Simulation summary

With r2SCAN, we obtain for Mg$_{2}$Hg$_{3}$SSe$_{4}$ in R3m (remark: doubtful: the gap is so narrow that the bands may be inverted) a hole effective mass m$_{h}$* harmonically averaged over directions of 0.135 mₑ.

Calculations on MnPd2Ga in Fm-3m with r2SCAN yield a net spin moment of 1.1 μ_B/atom.

Calculations on intermetallic ZrPt$_{5}$Co$_{2}$ in I4/mmm (in the ferromagnetic phase) with OFR2 (remark: doubtful: it includes the strain energy of another functional's geometry) yield a ΔE$_{f}$ of -0.5 eV/atom.

With HSE12, we obtain for lithium silver carbide (LiAgC$_{2}$) in P$\bar{6}$m2 (biaxial ε$_{∥}$ = +3%, (0001) plane) a theoretical minimum direct band gap of 3.845 eV and a hole effective mass m$_{h}$* harmonically averaged over directions of 1.304 mₑ.

Calculations on thorium tin telluride (ThSnTe$_{3}$) in P2$_{1}$/m with MS1 yield a hole effective mass m$_{h}$* harmonically averaged over directions of 0.186 mₑ.

Calculations on alpha-Ti in P6$_{3}$/mmc with r2SCAN yield a V/N of 17 Å³/atom. Experiment gives Ti (P63/mmc) a volume of 17.66 Å³/atom (diffraction).

Calculations on intermetallic Pt$_{3}$Cu$_{4}$ in R3m (biaxial ε$_{∥}$ = -2%, (0001) plane) with PBEsol yield a DOS within ~0.2 eV of E$_{F}$ of 0.452 states/eV per atom, an energy relative to the unstrained structure of 14.65 meV atom⁻¹ and an average of the two in-plane principal stresses (tension taken as positive) of -9.320 GPa.

With r2SCAN, we obtain for Cd2PtSSe2 in P-3m1 an optical reflectance for 589 nm light of 32.26 %, a refractive index at 589 nm of 2.946, an imaginary part of the refractive index at 589 nm of 1.351, a refractive index at 193 nm of 1.443 and an imaginary part of the refractive index at 193 nm of 1.816.

Calculations on Ta15Ru in Pm-3m with PBEsol yield a DOS within ~0.4 eV of E$_{F}$ of 1.150 states/eV per atom.

Calculations on TiNiCo2 in P4/mmm (on the lattice of TiRhCo2) with PBEsol+DMFT yield a largest long-lived d-shell local moment in the paramagnetic state of 0.478 μ_B, a largest instantaneous d-shell moment m$_{inst}$ of 1.619 μ_B and a quasiparticle mass enhancement of 1.813.

With PET-OMat-S (machine-learned potential), we obtain for Ti2TaMoRh2 in P4mm a V/N of 16 Å³/atom.

Calculations on strontium lead tungsten oxide (SrPbW$_{2}$O$_{8}$) in I$\bar{4}$ with AK13 yield a conduction-band effective mass of 1.92 mₑ.

With BEEF-vdW, we obtain for intermetallic LaAgPb$_{2}$Al in I$\bar{4}$m2 a DOS within ~0.2 eV of E$_{F}$ of 0.430 states/eV per atom.

With PBEsol+SOC, we obtain for intermetallic Fe$_{4}$PtPdNi$_{2}$ in Cmmm (at 10 GPa) a net spin moment of 1.6 μ_B/atom.

With r2SCAN, we obtain for magnesium bismuth nitride (Mg$_{4}$Bi$_{2}$N) in I4/mmm a V/N of 20 Å³/atom.

Calculations on intermetallic LaMgAl$_{4}$ in F$\bar{4}$3m with LDA yield a V/N of 20 Å³/atom.